compound	space group	experiment	theory	remark	result
SrZrPd2As2	R3m	-	PET-OMat-S (machine-learned potential)	-	elastic constant C44 15.87 GPa; Poisson's ratio (Hill average) 0.353; longitudinal speed of sound in a polycrystal 3.942 km/s; transverse speed of sound in a polycrystal 1.877 km/s; elastic Debye temperature 222.6 K
ilmenite-type zinc metasilicate	R-3, No. 148	-	rigid-ion Morse (force field)	-	elastic constant C44 64.36 GPa
WMoN2	P63/mmc, No. 194	-	PET-OMat-S (machine-learned potential)	-	elastic constant C44 208.1 GPa; Poisson's ratio (Hill average) 0.275; longitudinal speed of sound in a polycrystal 7.167 km/s; transverse speed of sound in a polycrystal 3.995 km/s; elastic Debye temperature 611.3 K
rock-salt GeC	Fm-3m	-	r2SCAN	-	elastic constant C44 158.7 GPa; Poisson's ratio (Hill average) 0.213; longitudinal speed of sound in a polycrystal 7.193 km/s; transverse speed of sound in a polycrystal 4.342 km/s; elastic Debye temperature 657.6 K
Sn2Ge5Si5	P3m1	-	MACE-MPA-0 (machine-learned potential)	-	elastic constant C44 28.53 GPa
Pt (platinum)	-	C44 76.5 GPa (single crystal, 300 K), Poisson's ratio 0.39, longitudinal speed of sound 4.08 km/s (ultrasonic), transverse speed of sound 1730 m/s (293 K), Debye temperature 240 K (compiled low-temperature limit)	LDA	-	elastic constant C44 78.50 GPa; Poisson's ratio (Hill average) 0.397; longitudinal speed of sound in a polycrystal 4.264 km/s; transverse speed of sound in a polycrystal 1.761 km/s; elastic Debye temperature 241.9 K
B2 ScPt	Pm-3m	Debye temperature 227 K (CsCl type, calorimetric, extrapolated to 0 K)	r2SCAN	-	elastic constant C44 54.74 GPa; Poisson's ratio (Hill average) 0.362; longitudinal speed of sound in a polycrystal 4.343 km/s; transverse speed of sound in a polycrystal 2.021 km/s; elastic Debye temperature 259.5 K
KHg4As3	P4/mmm	-	PET-OMat-S (machine-learned potential)	doubtful: it relaxed to a cell whose proportions differ from the given one's by over 8%	elastic constant C44 6.25 GPa; Poisson's ratio (Hill average) 0.424; longitudinal speed of sound in a polycrystal 2.253 km/s; transverse speed of sound in a polycrystal 0.816 km/s; elastic Debye temperature 91.69 K
wurtzite gallium antimonide	-	GaSb (F-43m): Knoop hardness 450 kgf/mm² (25 g load, orientation-dependent), longitudinal speed of sound 4.26 km/s (298 K), transverse speed of sound 2.52 km/s; GaSb (sphalerite, F-43m): Debye temperature 270 K (at 80 K); GaSb (zincblende, F-43m): Poisson's ratio 0.31	PET-OMat-S (machine-learned potential)	-	elastic constant C44 23.82 GPa; Poisson's ratio (Hill average) 0.240; Vickers hardness (empirical estimate) 4.137 GPa; longitudinal speed of sound in a polycrystal 3.889 km/s; transverse speed of sound in a polycrystal 2.275 km/s; elastic Debye temperature 241.6 K
In2GaAlSe6	P-6m2, No. 187	-	PBE	doubtful	elastic constant C44 27.20 GPa; Poisson's ratio (Hill average) 0.350; longitudinal speed of sound in a polycrystal 3.964 km/s; transverse speed of sound in a polycrystal 1.903 km/s; elastic Debye temperature 216.6 K
HgZnSTe	P-4m2, No. 115	-	Stillinger-Weber (force field)	-	elastic constant C44 27.97 GPa; Poisson's ratio (Hill average) 0.349; longitudinal speed of sound in a polycrystal 3.814 km/s; transverse speed of sound in a polycrystal 1.837 km/s; elastic Debye temperature 206.5 K
HfTa2C2Si	P-3m1	-	MACE-MPA-0 (machine-learned potential)	-	elastic constant C44 51.25 GPa; Poisson's ratio (Hill average) 0.335; longitudinal speed of sound in a polycrystal 4.955 km/s; transverse speed of sound in a polycrystal 2.469 km/s; elastic Debye temperature 345.6 K